Fe2MnGa [Fm-3m]
functional: OFR2
lattice parameter along the a axis: 5.617 Å

CdBi$_2$S$_4$ [No. 12]
functional: r²SCAN+D3
lattice parameter along the a axis: 13.025 Å
unit cell dimension b: 3.972 Å
c lattice constant: 14.686 Å
lattice angle β: 116.27 degrees
observed: a = 13.12, b = 3.986, c = 14.623 Å (single crystal, 296.2 K, single-crystal X-ray diffraction, on the paper's own axes)